DFT results

AM05 predicts that a neutral selenium self-interstitial (Se$_{i}$) in kesterite-type Cu$_2$ZnGeSe$_4$ (32-site supercell) has a calculated widest gap near the Fermi level of 0.367 eV and a calculated gap between filled and empty levels of 0.000 eV. In the lab, undoped Cu2ZnGeSe4 (I-4) shows a band gap of 1.38 eV (powder, diffuse reflectance).
mBJ gives MnO$_2$ in P4$_2$nm a calculated widest gap near the Fermi level of 1.681 eV and a calculated gap between filled and empty levels of 1.681 eV. As measured, MnO2 (β, P42/mnm) has a band gap of 0.26 eV.
GGA-PBE predicts that ordered W$_{0.25}$Mo$_{0.75}$S$_{0.25}$Se$_{1.75}$ in P3m1 has a calculated widest gap near the Fermi level of 0.617 eV and a calculated gap between filled and empty levels of 0.617 eV.
HSE predicts that Cu$_2$ZnSnS$_4$ in I-4 (at a (001) biaxial strain of -0.8%) (remark: doubtful) has a calculated widest gap near the Fermi level of 1.344 eV.
r²SCAN gives a sulfur-on-nitrogen substitution (S$_{N}$) (site 2 of 4) in Si$_2$GeN$_4$ in P2$_1$/m (sublattice concentration 1/16) a calculated widest gap near the Fermi level of 3.367 eV and a calculated gap between filled and empty levels of 0.000 eV.
HSE06@PBE predicts that a neutral silicon-on-germanium antisite defect (Si$_{Ge}$) in Si$_2$GeO$_6$ in C2 (36-site supercell) has a calculated widest gap near the Fermi level of 6.642 eV and a calculated gap between filled and empty levels of 6.642 eV.
HSE06@PBE gives ordered MgGe$_{0.5}$Si$_{0.5}$O$_3$ in R3 a calculated widest gap near the Fermi level of 6.553 eV and a calculated gap between filled and empty levels of 6.553 eV.
GGA-PBE predicts that Te substituting for As (site 2 of 2) in Al2PAs in Cm (1 in 12) has a calculated widest gap near the Fermi level of 1.458 eV and a calculated gap between filled and empty levels of 0.000 eV.
MS2 gives a neutral sulfur-on-selenium antisite defect (S$_{Se}$) in SnSSe in P6$_3$mc (biaxially strained by +1.6% in the (0001) plane (ordered-cell indices), supercell of 24 atoms) a calculated widest gap near the Fermi level of 0.783 eV and a calculated gap between filled and empty levels of 0.783 eV. As measured, SnSSe (alloy, P-3m1) has a band gap of 1.59 eV (nanostructure, diffuse reflectance).
GGA-PBE gives a neutral lanthanum self-interstitial (La$_{i}$) in hexagonal La$_2$O$_3$ in P-3m1 (30-site supercell) (remark: doubtful: the moment doesn't fit the electron count, so bands are partly filled on this k-mesh) a calculated widest gap near the Fermi level of 2.952 eV and a calculated gap between filled and empty levels of 0.000 eV. In the lab, undoped La2O3 (P-3m1) shows a band gap of 5.4 eV.
PBE+U predicts that a manganese-on-copper substitution (Mn$_{Cu}$) in Cu$_2$O in Pn-3m (sublattice concentration 1/32) (remark: doubtful: the moment doesn't fit the electron count, so bands are partly filled on this k-mesh) has a calculated widest gap near the Fermi level of 0.526 eV and a calculated gap between filled and empty levels of 0.000 eV. Experiment gives undoped Cu2O (cubic, Pn-3m) a band gap of 2.17 eV (298 K).
GGA-PBEsol predicts that a cadmium-on-gadolinium substitution (Cd$_{Gd}$) in GdBi$_2$O$_4$I in P4/mmm (sublattice concentration 1/4) has a calculated widest gap near the Fermi level of 1.342 eV and a calculated gap between filled and empty levels of 0.000 eV.